Computed values

As measured, TaPt3 (Pmmn) has a volume of 15.39 Å³/atom (diffraction).
Q: What does EAM (force field) give for TaPt3 (Fmmm)?
A: The cell volume per atom is 16.0 Å3/atom.

Q: What does WC give for Hg1 S1 Se1 Te2 Zn3 (Pm, #6) (remark: doubtful: it includes the strain energy of another functional's geometry)?
A: The enthalpy of mixing ΔH_mix from the Pmm2 end members HgZn3SeTe3 and HgZn3SeS3 is 15.61 meV per atom.

Task: estimate the SevenNet-l3i5 (machine-learned potential) result for C1 N1 Ti8 (Fm-3m, #225).
Answer: lowest zone-center optical phonon frequency (negative if imaginary) 89.54 1/cm

Task: estimate the DFT (r2SCAN) result for YHf2N3 (P-3m1).
Answer: cell volume per atom 12.4 Å3/atom

Q: What does PBEsol+DMFT give for As1 Mg2 Ni4 P3 (Amm2, #38) (shear strain of +3.6% between the [100] and [001] directions)?
A: The calculated electronic band gap is 0.00 eV.

Experiment gives BaCu4As2 (R-3m) at ambient pressure a volume of 18.09 Å³/atom (diffraction).
Task: estimate the DFT-PBEsol result for barium copper arsenide (BaCu4As2) (Cmmm, #65) (under 15 GPa pressure).
Answer: cell volume per atom 15.3 Å3/atom

Q: What does PET-MAD-S 1.6 (machine-learned potential) give for TlAgTe (P-6m2)?
A: The B0 is 29 GPa.

Task: estimate the DFT-PBEsol result for magnesium cadmium zinc telluride (Mg2CdZnTe4) (P-4m2, #115) (remark: without LO-TO splitting).
Answer: ω_max(Γ) 287 1/cm

Task: estimate the PET-OMAD-S (machine-learned potential) result for Hf3Te2 (I4/mmm) (remark: doubtful: it includes the strain energy of another functional's geometry).
Answer: E_form -0.63 eV per atom

Task: estimate the DFT (r2SCAN) result for Mn2NiPt9 (P-3m1) (+2.4% biaxial strain in the (0001) plane).
Answer: D(E) averaged from about 0.4 eV below to about 0.4 eV above EF 0.838 states/eV per atom, near-EF spin polarization -10.31 %, largest on-site spin moment 4.179 μ_B, strain energy 19.23 meV per atom and mean biaxial stress (tension positive) 8.070 GPa

Q: What does PET-OMat-S+D3(BJ) (machine-learned potential) give for cesium rubidium potassium bromide (CsRbK2Br4) (P2/m, #10) (lattice parameters set to CsRbK2Cl4 values) (remark: without LO-TO splitting)?
A: The ω_max(Γ) is 163 1/cm.

Task: estimate the DFT (r2SCAN) result for the Co-Al-Cu compound CoAl2Cu (P4/mmm, #123).
Answer: D_calc 6.025 g cm⁻³, average nearest-neighbour interatomic distance 2.485 angstrom and average distance from Al to its 12 nearest neighbors 2.625 angstrom

Q: What does r2SCAN+D3(BJ) give for Ga2 S1 Se2 (Cm, #8) (-3% biaxial strain parallel to (100))?
A: The longest S–X distance (X = first-shell neighbor) is 2.537 angstrom and the out-of-plane strain ε⊥ for the (100) orientation is 2.151 %.

Q: What does OFR2 give for In2MnHgF6 (Fm-3m)?
A: The net magnetization is 0.30 μB per atom.

Q: What does PBEsol+DMFT give for the Nb-Ga compound NbGa (P21/m, #11)?
A: The largest lasting magnetic moment of any d shell in the paramagnetic regime is 0.081 μ_B, the max. d-shell μ_inst is 1.736 μ_B and the m*/m_band is 1.110.

Task: estimate the r2SCAN+D4 result for the Sr-Mg-Cd compound SrMgCd5 (I-4m2, #119).
Answer: calculated electronic band gap 0.00 eV

Task: estimate the PBEsol on HSE06 bands + SOC result for O1 S1 Zn2 (I-42d, #122) (-2.4% biaxial strain parallel to (100)).
Answer: electron mobility (directional average, 300 K) 399.2 cm²/(V s), average in-plane electron mobility at 300 K (strain plane) 402.4 cm²/(V s), 300 K electron mobility, perpendicular to the plane of strain 392.8 cm²/(V s), hole mobility μh at 300 K (averaged over directions) 22.16 cm²/(V s), average hole mobility in the strained plane at 300 K 27.53 cm²/(V s) and 300 K hole mobility in the direction normal to the strained plane 11.42 cm²/(V s)

Task: estimate the r2SCAN+D3(BJ) result for cadmium tin phosphide chalcopyrite (shear strain of +3% between the [110] and [001] directions).
Answer: strain energy 3.067 meV per atom and τ 1.303 GPa

Task: estimate the PET-OMat-S+D3(BJ) (machine-learned potential) result for Se4 Te1 Zr1 (C2/m, #12).
Answer: E_form -0.66 eV per atom

Task: estimate the MACE-MPA-0 (machine-learned potential) result for Ga7P2As4Sb (R3m).
Answer: polycrystalline shear modulus in the Voigt-Reuss-Hill approximation 33.54 GPa, Young's modulus E in the Hill approximation 85.79 GPa, single-crystal elastic constant C11 113.7 GPa, single-crystal elastic constant C12 40.90 GPa, single-crystal elastic constant C13 36.44 GPa and single-crystal elastic constant C33 127.6 GPa

Task: estimate the rVV10 result for Bi1 In4 S4 Sb3 (P1, #1).
Answer: E_form -0.37 eV per atom

Q: What does hybrid DFT (HSE06) give for InAl3As2Sb2 (R3m) (at 1.5 GPa) (remark: without LO-TO splitting)?
A: The ω_max(Γ) is 378 1/cm.

When Ir2Si (Pnma) is measured, the density is 17.066 g/cm³ (X-ray).
Q: What does DFT (r2SCAN) give for iridium silicide (Ir2Si) (Fm-3m, #225)?
A: The lattice parameter a is 5.620 angstrom, the D_calc is 15.44 g cm⁻³ and the average nearest-neighbour interatomic distance is 2.433 angstrom.

When unstrained BaTiO3 (perovskite, P4mm) is measured, the band gap is 3.3 eV (approximate).
Task: estimate the RS-DDH result for rhombohedral barium titanate (+3% biaxial strain parallel to (10-10), zero out-of-plane strain).
Answer: calculated electronic band gap 4.37 eV

Q: What does DFT-PBEsol give for cesium thallium iodide (CsTl2I3) (P-3m1, #164)?
A: The reciprocal of the direction-averaged inverse hole effective mass is 0.987 mₑ, the polycrystalline shear modulus in the Voigt-Reuss-Hill approximation is 6.09 GPa, the Young's modulus E in the Hill approximation is 16.09 GPa, the single-crystal elastic constant C11 is 22.93 GPa and the single-crystal elastic constant C12 is 8.38 GPa.

Q: What does DFT-PBEsol give for Ge1 Ir1 Si1 Ti1 (Cmmm, #65) (remark: without LO-TO splitting)?
A: The ω_max(Γ) is 343 1/cm.

Q: What does rev-vdW-DF2 give for Hf1 Pt2 Se5 Te1 (P3m1, #156) (remark: doubtful: it includes the strain energy of another functional's geometry)?
A: The E_form is -0.66 eV per atom.

Task: estimate the r2SCAN+D3(BJ)-ATM result for magnesium cadmium zinc selenide (Mg2CdZnSe4) (Cm, #8).
Answer: calculated electronic band gap 2.16 eV

Q: What does DFT (r2SCAN) give for YGeBi (Cmcm)?
A: The cell volume per atom is 25.7 Å3/atom.

Q: What does DFT-PBEsol give for CsRbCaH4 (I4mm) (+1.5% shear strain between [100] and [001])?
A: The lowest zone-center optical phonon frequency (negative if imaginary) is 53.89 1/cm, the mean electronic dielectric constant ε∞ is 3.269 and the zero-frequency electronic refractive index (directional average) is 1.808.

Q: What does DFT-PBEsol give for Ca2 Se5 Si1 (Cm, #8)?
A: The E_form is -1.06 eV per atom.

Q: What does SevenNet-l3i5 (machine-learned potential) give for mercury tin selenide (HgSnSe2) (P4/mmm, #123)?
A: The lowest zone-center optical phonon frequency (negative if imaginary) is -55.88 1/cm.